Task: estimate the HSE06+D3 result for CI₂Y₂ in No. 166.
Answer: CBM effective mass 0.49 m0

Q: What does DFT-PBEsol give for the (10-10) surface of CaPd2NiGa4 in R-3m (6.0 Å film)?
A: The average nearest-neighbor distance is 2.513 angstrom, the film thickness (nucleus to nucleus) is 5.262 angstrom and the minimum interatomic distance is 2.305 angstrom.

Q: What does r2SCAN+rVV10 give for As replacing Se in ordered GeS₀.₅Se₀.₅ in No. 156 (1 out of 9)?
A: The electronic density of states near the Fermi level (within about 0.4 eV) is 0.082 states/eV per atom.

Q: What does DFT-HSE06 give for MgPd₄Sn₂Y in No. 166 (remark: doubtful: it includes the strain energy of another functional's geometry)?
A: The ΔH_f is -0.9 eV/atom.

Task: estimate the DFT-PBEsol result for the (112̄0) surface of C₂GeSZr₄ in No. 187 (d_slab = 6.7 Å).
Answer: specific surface energy 2.3 J m-2

Q: What does MS0 give for the (100) surface of In3GaAl2N6 in C2 (14.9 Å film)?
A: The ionization energy is 5.3 eV.

Q: What does DFT-r2SCAN give for C₃Hf₅N₃Zr in No. 156?
A: The electronic density of states near the Fermi level (within about 0.4 eV) is 0.209 states/eV per atom.

Task: estimate the DFT-r2SCAN result for the (010) surface of Al₂Ti in No. 59 (d_slab = 3.7 Å).
Answer: average nearest-neighbor distance 2.665 angstrom, film thickness (nucleus to nucleus) 2.185 angstrom and minimum interatomic distance 2.637 angstrom

Task: estimate the HISS result for a (010) surface slab of GeMn₂O₄ (ca. 14 Å thick, outermost manganese exchanged for magnesium).
Answer: magnetization M 1.0 μ_B/atom

Q: What does HSE06+D3(BJ) give for Se₈SnTaTi₂ in No. 156?
A: The electronic density of states near the Fermi level (within about 0.4 eV) is 0.222 states/eV per atom.

Q: What does DFT-HSE06 give for Ba2MgAu6Si in R-3m (remark: doubtful)?
A: The electronic density of states near the Fermi level (within about 0.2 eV) is 0.324 states/eV per atom.

Q: What does DFT-HSE06 give for ScInN2 in P-4m2?
A: The computed maximum gap around the Fermi energy is 2.301 eV and the computed energy of the lowest unoccupied state relative to the highest occupied state is 2.301 eV.

Task: estimate the DFT-r2SCAN result for the (111) surface of BNi₆Sn₂ in No. 225 (d_slab = 13.0 Å).
Answer: vacuum work function 4.8 eV

Task: estimate the r2SCAN+SOC result for the (110) surface of ScZr4N5 in I4/m (20.3 Å film) (remark: doubtful: it includes the strain energy of another functional's geometry).
Answer: specific surface energy 2.3 J m-2

Q: What does HISS give for P replacing S in Pd₃S₄Y in No. 223 (1 out of 16)?
A: The electronic density of states near the Fermi level (within about 0.4 eV) is 0.233 states/eV per atom.

Task: estimate the DFT-r2SCAN result for the neutral N self-interstitial in Cr₃N₆NbTi₂ in No. 156 (48-atom host supercell, chemical potentials taken from the elemental phases).
Answer: formation enthalpy 4.6 eV

Task: estimate the DFT-r2SCAN result for LaAgPb in P63mc.
Answer: volume per atom 28 Å³/atom

Task: estimate the DFT-r2SCAN result for the (11-20) surface of ZnInF6 in R-3 (7.9 Å film).
Answer: specific surface energy 0.6 J m-2

Q: What does DFT-r2SCAN give for Mg6STe3Se2 in C2/m?
A: The ΔH_f is -1.2 eV/atom.

Q: What does DFT-r2SCAN give for Al₄GaIn₂P₇ in No. 8?
A: The unit cell dimension a is 17.21 angstrom, the b-axis length is 3.952 angstrom and the c-axis length is 9.694 angstrom.

Task: estimate the DFT-PBEsol result for a neutral Zn-on-Ge antisite in CaZnGe in P63/mmc (24-atom cell, from the pure elements).
Answer: formation enthalpy 1.2 eV

Q: What does AM05 give for AgAs₄Cu₇Sr₂ in No. 9 (well-separated dopants)?
A: The electronic density of states near the Fermi level (within about 0.4 eV) is 0.254 states/eV per atom.

Task: estimate the DFT-r2SCAN result for Zr2C in R-3m.
Answer: electronic density of states near the Fermi level (within about 0.2 eV) 0.556 states/eV per atom and Fermi-surface average of v_F 3.923 10⁵ m/s

Task: estimate the DFT-r2SCAN result for a neutral missing Se atom (next to 3 In and 1 Sn) in In₄MgSe₈Sn in No. 160 (cell size N_atoms = 28).
Answer: average outward relaxation of the first-neighbor shell around the defect -0.173 angstrom and maximum displacement of a host atom from its unrelaxed position 0.961 angstrom

Q: What does r2SCAN+D3(BJ) give for an atomically thin sheet of Hf₃S₂SeTe₃ in No. 146 (4-layer) (remark: doubtful: the gap is so narrow that the bands may be crossed or inverted)?
A: The computed smallest direct gap is 0.856 eV.

Task: estimate the GAM result for Co₂MnNi₉Pd₃ in No. 8.
Answer: magnetization M 0.9 μ_B/atom

Q: What does AM05 give for H replacing O (site 1 of 4) in Mg₂O₄Si in No. 36 (1 out of 24)?
A: The computed maximum gap around the Fermi energy is 3.952 eV and the computed energy of the lowest unoccupied state relative to the highest occupied state is 0.251 eV.
Measurements on undoped Mg2O4Si (forsterite, olivine, Pnma) find a band gap of 8.8 eV (approximate).

Task: estimate the DFT-PBEsol result for Sb replacing Bi in BiN₂SnTi₄ in No. 187 (1 out of 4).
Answer: electronic density of states near the Fermi level (within about 0.4 eV) 0.589 states/eV per atom

Q: What does r2SCAN+rVV10 give for the (100) surface of InNi₂Sn₂ in No. 59 (d_slab = 6.6 Å)?
A: The specific surface energy is 1.0 J m-2.

Task: estimate the DFT-r2SCAN result for Mo substituting for Hf (next to 6 Hf and 8 Mn) in Hf3Mn2Ir in P4/mmm (16.7% Mo).
Answer: unit cell dimension a 3.146 angstrom, c-axis length 9.482 angstrom, mean dopant-site bond length (CN = 14) 2.864 angstrom and change in cell volume per atom -3.249 %

Q: What does r2SCAN+rVV10 give for NbW in Cmmm?
A: The volume per atom is 17 Å³/atom.

Task: estimate the DFT-r2SCAN result for Mn2CoGe in F-43m (remark: doubtful: the run may have ended in a false, metastable or unconverged electronic or spin state).
Answer: unit cell dimension a 5.949 angstrom
As measured, Mn2CoGe (F-43m) has a = 5.8 Å (polycrystal, powder XRD).